Simulation summary

Within Boltzmann equation in PET-MAD, on a structure that the potential relaxed and DFT didn't, Sc10O6Se9 [P-1, #2] (temperature: 300) is found to have a relative weight of the Wigner coherence term in κ_lat at 300 K (BTE with an ML interatomic potential) of 19.11 %, a Γ_4ph/Γ_total of heat-carrying modes (300 K, BTE, ML potential) of 5.7 %, a phonon mean free path at 50% cumulative lattice thermal conductivity at 300 K (BTE, machine-learning potential) of 36.7 nm, a κ_L along a at 300 K (MLIP, BTE) of 2.78 W/m·K, a MLIP-based phonon thermal conductivity in the b direction at 300 K from Boltzmann transport theory of 2.49 W/m·K and a MLIP-based BTE lattice thermal conductivity along c at 300 K of 2.47 W/m·K.
Within Boltzmann equation in PET-MAD, on a structure that the potential relaxed and DFT didn't, LaBO3 [Pnma, #62] (temperature: 300, grain: 20) is found to have a relative weight of the Wigner coherence term in κ_lat at 300 K (BTE with an ML interatomic potential) of 9.70 %, a Γ_4ph/Γ_total of heat-carrying modes (300 K, BTE, ML potential) of 5.9 %, a phonon mean free path at 50% cumulative lattice thermal conductivity at 300 K (BTE, machine-learning potential) of 13.2 nm, a κ_L along a at 300 K (MLIP, BTE) of 3.06 W/m·K, a MLIP-based phonon thermal conductivity in the b direction at 300 K from Boltzmann transport theory of 3.36 W/m·K and a MLIP-based BTE lattice thermal conductivity along c at 300 K of 3.64 W/m·K.
ZnWSiN4 [I-4] (temperature: 300) was studied in Boltzmann equation in PET-MAD, on a structure that the potential relaxed and DFT didn't, where its relative weight of the Wigner coherence term in κ_lat at 300 K (BTE with an ML interatomic potential) equals 0.35 %, its Γ_4ph/Γ_total of heat-carrying modes (300 K, BTE, ML potential) equals 4.7 %, its phonon mean free path at 50% cumulative lattice thermal conductivity at 300 K (BTE, machine-learning potential) equals 125.1 nm, its κ_L along a at 300 K (MLIP, BTE) equals 22.45 W/m·K, its MLIP-based phonon thermal conductivity in the b direction at 300 K from Boltzmann transport theory equals 22.45 W/m·K and its MLIP-based BTE lattice thermal conductivity along c at 300 K equals 38.77 W/m·K.
In2La4O9 [P21/c, #14] (temperature: 300) was studied in Boltzmann equation in PET-MAD, on a structure that the potential relaxed and DFT didn't, where its relative weight of the Wigner coherence term in κ_lat at 300 K (BTE with an ML interatomic potential) equals 55.11 %, its Γ_4ph/Γ_total of heat-carrying modes (300 K, BTE, ML potential) equals 11.6 %, its phonon mean free path at 50% cumulative lattice thermal conductivity at 300 K (BTE, machine-learning potential) equals 10.1 nm, its κ_L along a at 300 K (MLIP, BTE) equals 0.95 W/m·K, its MLIP-based phonon thermal conductivity in the b direction at 300 K from Boltzmann transport theory equals 0.87 W/m·K and its MLIP-based BTE lattice thermal conductivity along c at 300 K equals 0.88 W/m·K.
GaLiO2 [I-42d, #122] (temperature: 300) was studied in Boltzmann equation in PET-MAD, on a structure that the potential relaxed and DFT didn't, where its relative weight of the Wigner coherence term in κ_lat at 300 K (BTE with an ML interatomic potential) equals 1.06 %, its Γ_4ph/Γ_total of heat-carrying modes (300 K, BTE, ML potential) equals 4.7 %, its phonon mean free path at 50% cumulative lattice thermal conductivity at 300 K (BTE, machine-learning potential) equals 69.0 nm, its κ_L along a at 300 K (MLIP, BTE) equals 18.81 W/m·K, its MLIP-based phonon thermal conductivity in the b direction at 300 K from Boltzmann transport theory equals 18.81 W/m·K and its MLIP-based BTE lattice thermal conductivity along c at 300 K equals 26.64 W/m·K. In the lab, GaLiO2 (Pna21) shows a thermal conductivity of 17 W/(m K) (single crystal, 295 K, 3-omega).
Within Boltzmann equation in PET-MAD, on a structure that the potential relaxed and DFT didn't, MgCl2 [Fd-3m, #227] (temperature: 300, grain: 20) is found to have a relative weight of the Wigner coherence term in κ_lat at 300 K (BTE with an ML interatomic potential) of 6.53 %, a Γ_4ph/Γ_total of heat-carrying modes (300 K, BTE, ML potential) of 4.8 %, a phonon mean free path at 50% cumulative lattice thermal conductivity at 300 K (BTE, machine-learning potential) of 36.5 nm, a κ_L along a at 300 K (MLIP, BTE) of 4.00 W/m·K, a MLIP-based phonon thermal conductivity in the b direction at 300 K from Boltzmann transport theory of 4.00 W/m·K and a MLIP-based BTE lattice thermal conductivity along c at 300 K of 4.00 W/m·K.
Within Boltzmann equation in PET-MAD, on a structure that the potential relaxed and DFT didn't, GeO2 [P42/mnm, #136] (temperature: 300) is found to have a relative weight of the Wigner coherence term in κ_lat at 300 K (BTE with an ML interatomic potential) of 0.69 %, a Γ_4ph/Γ_total of heat-carrying modes (300 K, BTE, ML potential) of 2.8 %, a phonon mean free path at 50% cumulative lattice thermal conductivity at 300 K (BTE, machine-learning potential) of 52.6 nm, a κ_L along a at 300 K (MLIP, BTE) of 37.07 W/m·K, a MLIP-based phonon thermal conductivity in the b direction at 300 K from Boltzmann transport theory of 37.07 W/m·K and a MLIP-based BTE lattice thermal conductivity along c at 300 K of 58.33 W/m·K. Experiment gives GeO2 (P42/mnm) a thermal conductivity of 52.9 W/(m K) (film, 1100 nm, along c, 300 K, time-domain thermoreflectance).
Within Boltzmann equation in PET-MAD, on a structure that the potential relaxed and DFT didn't, VTaGa2Cs2O9 [P21/m, #11] (temperature: 300) is found to have a relative weight of the Wigner coherence term in κ_lat at 300 K (BTE with an ML interatomic potential) of 30.61 %, a Γ_4ph/Γ_total of heat-carrying modes (300 K, BTE, ML potential) of 18.6 %, a phonon mean free path at 50% cumulative lattice thermal conductivity at 300 K (BTE, machine-learning potential) of 7.6 nm, a κ_L along a at 300 K (MLIP, BTE) of 1.06 W/m·K, a MLIP-based phonon thermal conductivity in the b direction at 300 K from Boltzmann transport theory of 1.34 W/m·K and a MLIP-based BTE lattice thermal conductivity along c at 300 K of 1.13 W/m·K.
In2CuAsTe2 [I-4m2, #119] (temperature: 300) was studied in Boltzmann equation in PET-MAD, on a structure that the potential relaxed and DFT didn't, where its relative weight of the Wigner coherence term in κ_lat at 300 K (BTE with an ML interatomic potential) equals 0.69 %, its Γ_4ph/Γ_total of heat-carrying modes (300 K, BTE, ML potential) equals 18.1 %, its phonon mean free path at 50% cumulative lattice thermal conductivity at 300 K (BTE, machine-learning potential) equals 149.5 nm, its κ_L along a at 300 K (MLIP, BTE) equals 9.75 W/m·K, its MLIP-based phonon thermal conductivity in the b direction at 300 K from Boltzmann transport theory equals 9.75 W/m·K and its MLIP-based BTE lattice thermal conductivity along c at 300 K equals 7.81 W/m·K.
ThLa2Ag4Tl2Te8 [C2/m, #12] (temperature: 300) was studied in Boltzmann equation in PET-MAD, on a structure that the potential relaxed and DFT didn't, where its relative weight of the Wigner coherence term in κ_lat at 300 K (BTE with an ML interatomic potential) equals 32.95 %, its Γ_4ph/Γ_total of heat-carrying modes (300 K, BTE, ML potential) equals 25.7 %, its phonon mean free path at 50% cumulative lattice thermal conductivity at 300 K (BTE, machine-learning potential) equals 3.6 nm, its κ_L along a at 300 K (MLIP, BTE) equals 0.19 W/m·K, its MLIP-based phonon thermal conductivity in the b direction at 300 K from Boltzmann transport theory equals 0.53 W/m·K and its MLIP-based BTE lattice thermal conductivity along c at 300 K equals 0.30 W/m·K.
Within Boltzmann equation in PET-MAD, on a structure that the potential relaxed and DFT didn't, Bi3Pd3Ti2Na [Cc, #9] (temperature: 300) is found to have a relative weight of the Wigner coherence term in κ_lat at 300 K (BTE with an ML interatomic potential) of 4.00 %, a Γ_4ph/Γ_total of heat-carrying modes (300 K, BTE, ML potential) of 9.0 %, a phonon mean free path at 50% cumulative lattice thermal conductivity at 300 K (BTE, machine-learning potential) of 65.3 nm, a κ_L along a at 300 K (MLIP, BTE) of 2.75 W/m·K, a MLIP-based phonon thermal conductivity in the b direction at 300 K from Boltzmann transport theory of 2.75 W/m·K and a MLIP-based BTE lattice thermal conductivity along c at 300 K of 3.16 W/m·K.
Al2TeO6 [P-31m, #162] (temperature: 300) was studied in Boltzmann equation in PET-MAD, on a structure that the potential relaxed and DFT didn't, where its relative weight of the Wigner coherence term in κ_lat at 300 K (BTE with an ML interatomic potential) equals 0.72 %, its Γ_4ph/Γ_total of heat-carrying modes (300 K, BTE, ML potential) equals 1.7 %, its phonon mean free path at 50% cumulative lattice thermal conductivity at 300 K (BTE, machine-learning potential) equals 68.9 nm, its κ_L along a at 300 K (MLIP, BTE) equals 36.22 W/m·K, its MLIP-based phonon thermal conductivity in the b direction at 300 K from Boltzmann transport theory equals 36.22 W/m·K and its MLIP-based BTE lattice thermal conductivity along c at 300 K equals 45.21 W/m·K.